First-principles data

Q: What does OFR2 give for PdPtF6 (R-3) (uniaxial strain ε = +0.5% along [0001])?
A: The computed electronic band gap is 0.00 eV.

Q: What does r2SCAN give for scheelite scandium vanadate ((001) biaxial strain, ε = +1.5%) (remark: without LO-TO splitting)?
A: The top zone-centre optical mode is 824 1/cm.
Measurements on unstrained ScVO4 (I41/a) find a highest zone-centre phonon of 826.1 cm⁻¹ (powder, Raman).

Task: estimate the r²SCAN+rVV10 result for A15 trichromium silicide.
Answer: V/N 11.2 Å^3/atom
In the lab, it shows a volume of 11.81 Å³/atom (diffraction).

Task: estimate the PBEsol result for NiSiGe (Pmn21) (same cell size and shape as PtSiGe).
Answer: minimum optical phonon frequency ω_min at the Γ point (imaginary modes negative) 63.92 1/cm

Task: estimate the DD-RSH-CAM result for KZrAsO5 (C2/c).
Answer: computed electronic band gap 7.02 eV

Q: What does HSE06 give for Cu2HgBrCl2I (P1) (remark: without LO-TO splitting)?
A: The top zone-centre optical mode is 215 1/cm.

Q: What does LAK give for distrontium cuprate (Sr2CuO3) (Immm)?
A: The computed electronic band gap is 0.00 eV.
In the lab, it shows a band gap of 1.5 eV (single-chain cuprate).

Q: What does EAM (force field) give for Ti4AuAg (Cmmm) (remark: doubtful: it relaxed to a cell whose proportions differ from the given one's by over 8%)?
A: The minimum optical phonon frequency ω_min at the Γ point (imaginary modes negative) is 92.73 1/cm.

Q: What does HISS+SOC give for SnSiC (Cm)?
A: The near-Fermi-level density of states (DOS, window half-width ≈ 0.2 eV) is 0.210 states/eV per atom.

Q: What does PBEsol give for Ru4Al3In9 (P1)?
A: The V/N is 20.6 Å^3/atom.

Q: What does PBEsol give for Tl2CdZnF6 (P4/mmm) ((001) biaxial strain, ε = +1.2%)?
A: The ΔE vs. the undeformed cell is 1.758 meV/atom and the mean in-plane stress σ∥ (positive = tensile) is 1.474 GPa.

Q: What does SevenNet-0+D3(BJ) (machine-learned potential) give for Pb3Zr2SnO9 (P3m1)?
A: The minimum optical phonon frequency ω_min at the Γ point (imaginary modes negative) is -48.63 1/cm.

Q: What does PBEsol give for SrMgSe2 (R-3m)?
A: The ε(0) is 14.2.

Task: estimate the evGW0@r²SCAN result for ScCu3In2O6 (P-3m1).
Answer: computed electronic band gap 1.96 eV

Q: What does LDA give for Sr2Mn2OSe2F2 (I4/mmm) (at 12 gigapascals) (remark: doubtful)?
A: The near-Fermi-level density of states (DOS, window half-width ≈ 0.2 eV) is 0.518 states/eV per atom.

Q: What does HSE06 give for dinickel germanide (Ni2Ge) (P63/mmc) (+2% (0001) biaxial strain, out-of-plane dimension fixed)?
A: The minimum optical phonon frequency ω_min at the Γ point (imaginary modes negative) is 93.03 1/cm.

Task: estimate the r2SCAN result for BaGa2Se2Te2 (Cccm).
Answer: ε(0) 10.5

Task: estimate the SOGGA result for EuAgSeF (P4/nmm) (+1% uniaxial strain along [110]).
Answer: net magnetic moment μ 1.74 μB/atom

Task: estimate the PBEsol result for Mn2AlSi2 (P-3m1) (remark: not the ground state).
Answer: minimum optical phonon frequency ω_min at the Γ point (imaginary modes negative) 127.0 1/cm

Task: estimate the Stillinger-Weber (force field) result for Cd3Hg2SeTe4 (R3m) (-2.4% (10-10) biaxial strain, out-of-plane dimension fixed).
Answer: ΔE vs. the undeformed cell 12.42 meV/atom and mean in-plane stress σ∥ (positive = tensile) -2.660 GPa

Q: What does PBEsol give for Sr4ZnCdBi4 (Cm) (+3.6% biaxial strain in the (001) plane)?
A: The V/N is 34.3 Å^3/atom.

Task: estimate the PBEsol result for zinc silicate-II (at 9 gigapascals).
Answer: minimum optical phonon frequency ω_min at the Γ point (imaginary modes negative) 82.53 1/cm, orientationally averaged electronic relative permittivity εr,∞ 3.497, long-wavelength refractive index n∞ averaged over polarisation directions 1.870 and linear birefringence (e-ray index minus o-ray index) -0.024
Experiment gives Zn2SiO4 (R-3) at ambient pressure a refractive index of 1.72. Experiment gives Zn2SiO4 (β) at ambient pressure a size of the birefringence of 0.009 (at 589 nm).

Q: What does MS-B86bl give for Ba2LaRuO6 (P-1) (remark: not the ground state)?
A: The V/N is 15.9 Å^3/atom.
In experiments on Ba2LaRuO6 (P-1), the volume is 15.59 Å³/atom (diffraction).

Q: What does HSE06+D3 give for Sn3ZnO4 (Amm2) (-2% biaxial strain in the (001) plane)?
A: The lattice constant a is 3.802 Å, the b lattice parameter is 7.272 Å, the lattice parameter c is 9.745 Å, the density is 5.985 g cm⁻³, the avg. NN distance rNN is 2.075 Å and the shortest Zn–neighbor distance in the first coordination shell is 1.975 Å.

Q: What does HSE06 give for Sr4Au4As3P (Imm2)?
A: The V/N is 26.2 Å^3/atom.

Q: What does HSE06 give for Hf5Pt3 (P-4m2)?
A: The minimum optical phonon frequency ω_min at the Γ point (imaginary modes negative) is 57.49 1/cm.

Task: estimate the PBEsol result for GaAl2N2P (Cm) (+1.2% biaxial strain in the (100) plane).
Answer: minimum optical phonon frequency ω_min at the Γ point (imaginary modes negative) 151.0 1/cm, Tr(κL)/3 at 300 K 41.92 W/m·K and mean phonon thermal conductivity κph at 300 K, excluding phonon-isotope scattering 43.06 W/m·K

Task: estimate the SCAN+rVV10 result for Na2ZnSiS2Se2 (Fmm2) (-1.2% biaxial strain in the (010) plane).
Answer: ΔE vs. the undeformed cell 2.225 meV/atom and mean in-plane stress σ∥ (positive = tensile) -1.233 GPa

Task: estimate the PBEsol result for Cs2HgSe2 (I4/mmm).
Answer: density 4.485 g cm⁻³, avg. NN distance rNN 2.862 Å, lattice constant a 5.176 Å, lattice parameter c 17.26 Å and average nearest-neighbor distance at the 5-coordinate Cs site 3.638 Å

Task: estimate the PBEsol result for LaAgSn (P63mc).
Answer: ΔHf -0.68 eV/atom

Q: What does r2SCAN give for wolframite-type scandium niobate ((001) biaxial strain, ε = +1%)?
A: The ε(0) is 25.2.

Q: What does r2SCAN give for indium disilicate (In2Si2O7) (C2/m) (uniaxial strain ε = -1.6% along [010])?
A: The lattice constant a is 6.667 Å, the b lattice parameter is 8.496 Å, the lattice parameter c is 4.740 Å, the density is 5.040 g cm⁻³, the avg. NN distance rNN is 1.713 Å and the shortest In–neighbor distance in the first coordination shell is 2.115 Å.
As measured, In2Si2O7 (C2/m) has a = 6.626, b = 8.604, c = 4.707 Å (single crystal, 300 K, single-crystal X-ray diffraction, on the paper's own axes). As measured, unstrained In2Si2O7 (C2/m) has a density of 5112 kg/m³.